Calculated properties

At the HSE level, gallium at the zinc position in Sc2 Y1 Zn1 (P4/mmm, tetragonal) (substitution level 1/8) shows a density of states within about 0.4 eV of the Fermi level of 0.841 states/eV per atom.

According to r²SCAN, a sheet of SnCl2 (C2/m) (1 layer) has a mean electron mass of 0.58 electron masses.

At the TPSS level, Pb substituting for In in Au5In (R32) (1 in 4) (remark: doubtful) shows a density of states within about 0.4 eV of the Fermi level of 0.332 states/eV per atom.

According to PET-OMat-S (machine-learned potential), CaPd3Au2 (R-3m) has a lowest optical phonon at the zone centre (negative if imaginary) of 62.43 cm⁻¹.

At the r2SCAN+SOC level, a neutral missing titanium atom in ordered Hf0.5Ti0.5N (P6_3/mmc, hexagonal) (relative to the pure elements, supercell of 32 atoms) shows a defect formation energy of 3.56 eV.

At the rVV10 level, a two-dimensional (2D) nanosheet of Al2 Mg2 Se3 Te2 (P-3m1, trigonal) (1-layer slab) shows an ionization potential of 5.19 eV.

At the r²SCAN level, Ga1 Rh6 Sc5 (Immm, orthorhombic) shows an energy of formation of -1.06 eV per atom.

According to r2SCAN+SOC, La2Pd3Zn6 (P-62m) has a density of states within about 0.4 eV of the Fermi level of 0.477 states/eV per atom.

At the HSE level, the (11-20) surface of C2 Ti1 V2 (R-3m, rhombohedral) (film thickness 10.3 Å) shows a density of states within about 0.2 eV of the Fermi level of 0.338 states/eV per atom.

According to GGA-PBEsol, the (11-20) surface of C1 Si4 (R-3m, rhombohedral) (film thickness 3.5 Å) has a theoretical band gap of 0.00 eV. Experimentally, Si0.8C0.2 (alloy, amorphous) has a band gap of 2.0 eV (film, plasma-deposited from SiH4 and C2H4).

At the DFT-LDA level, the (101) surface of Pd1 Ta5 (P4/mmm, tetragonal) (film thickness 12.4 Å) (remark: doubtful: it includes the strain energy of another functional's geometry) shows a surface energy of 3.01 J/m².

At the r²SCAN level, Au1 Co1 S2 (P2/c, monoclinic) shows a shortest distance between two atoms of 2.221 Å.

According to r²SCAN, the (100) surface of Au1 Hf2 Rh2 (P4/mbm, tetragonal) (film thickness 11.0 Å) has a work function of 3.77 eV.

According to MACE-MPA-0 (machine-learned potential), a neutral calcium antisite on the aluminum site (site 3 of 3) in Al4 Ca2 Pd1 Pt3 (P-4m2, tetragonal) (relative to the pure elements, supercell of 30 atoms) has a defect formation energy of 1.64 eV.

At the vdW-DF-cx level, Ir substituting for Nb (site 2 of 2) in NbSe2 (P63/mmc) (1 in 12) shows a density of states within about 0.4 eV of the Fermi level of 0.611 states/eV per atom.

According to GGA-PBEsol, cobalt at the nickel position (site 1 of 4) in Ir1 Ni7 Pt4 (P-3m1, trigonal) (doped with 14.3% cobalt) has a lattice constant a of 2.645 Å, a lattice constant c of 24.86 Å, a mean distance from the doped site to its 12 nearest neighbours of 2.628 Å and a change in volume per atom of 0.073 %.

According to GAM, Ir2PtNiAl4 (P4mm) has a density of states within about 0.4 eV of the Fermi level of 0.312 states/eV per atom.

According to r²SCAN, a neutral missing indium atom (site 4 of 8) in Au5 In8 Sb2 (Cm, monoclinic) (simulation box of 45 atoms) has a largest shift of a host atom of 0.184 Å.

At the MACE-MPA-0 (machine-learned potential) level, Ba1 P2 Sb1 (C2/m, monoclinic) shows a volume of 28.2 Å³ per atom.

At the r²SCAN level, a (11-20) slab of As1 Au1 Sn1 (≈8-Å-thick layer with the outermost Au substituted by Li, indices in the ordered crystal's lattice basis) shows a work function of 3.68 eV.

According to HSE, KIBr (C2/m) (remark: doubtful: it includes the strain energy of another functional's geometry) has an energy of formation of -1.27 eV per atom.

According to HSE, the (11-20) surface of Ag1 In1 Se2 (R3m, rhombohedral) (film thickness 4.3 Å) has a theoretical smallest direct gap of 2.808 eV. Experimentally, bulk Ag1 In1 Se2 (chalcopyrite, I-42d) has a band gap of 1.22 eV (300 K, optical absorption).

According to r²SCAN, Cd5 Hg1 S3 Se3 (Cm, monoclinic) has a theoretical widest gap near the Fermi level of 0.926 eV and a theoretical gap between filled and empty levels of 0.926 eV.

According to GGA-PBEsol, a neutral missing iridium atom (site 2 of 3) in Ca2 Ga3 Ir4 Zn1 (P-4m2, tetragonal) (simulation box of 40 atoms) has a density of states within about 0.4 eV of the Fermi level of 0.421 states/eV per atom.

At the GGA-PBEsol level, a neutral missing rhodium atom in Al4 Pt3 Rh1 (R3, rhombohedral) (relative to the pure elements, supercell of 32 atoms) shows a defect formation energy of 1.73 eV.

At the r²SCAN level, the (100) surface of As2 Ca1 Y2 (P4/mbm, tetragonal) (film thickness 11.6 Å) shows a mean distance to the nearest neighbour of 2.855 Å, a distance between the film's outermost nuclei of 10.07 Å and a shortest distance between two atoms of 2.798 Å.

According to r²SCAN, a neutral missing gallium atom (4-fold site) in Cu4 Ga3 Sn1 Sr2 (P-4m2, tetragonal) (relative to the pure elements, supercell of 30 atoms) has a defect formation energy of 1.07 eV.

According to GGA-PBEsol, strontium at the lanthanum position in Ca1 La2 Pd3 (P4/mmm, tetragonal) (substitution level 1/8) has a density of states within about 0.4 eV of the Fermi level of 0.565 states/eV per atom.

At the HSE level, the (110) surface of Au3In2Bi2 (C2/m) (4.1 Å film) shows a theoretical band gap of 0.00 eV.

At the HSE level, the (110) surface of AgCuAl3 (I4mm) (5.9 Å film) shows a density of states within about 0.2 eV of the Fermi level of 0.390 states/eV per atom.

According to r²SCAN, the (100) surface of Mo2 O6 W1 (P4_2/mnm, tetragonal) (film thickness 9.8 Å) has a density of states within about 0.2 eV of the Fermi level of 0.332 states/eV per atom.

According to r²SCAN, SrAuP (P-6m2) has a density of states within about 0.2 eV of the Fermi level of 0.232 states/eV per atom and a mean Fermi velocity of 3.971 10⁵ m/s.